Calculated properties

vdW-DF3-opt2 gives orthorhombic silicon phosphide in Cmc2$_1$ a cell volume per atom of 20.3 Å^3/atom. Experimentally, it has a volume of 20.64 Å³/atom (293 K, diffraction).
vdW-DF-cx predicts that Heusler Pd$_2$HfAl in Fm-3m has a cell volume per atom of 16.1 Å^3/atom.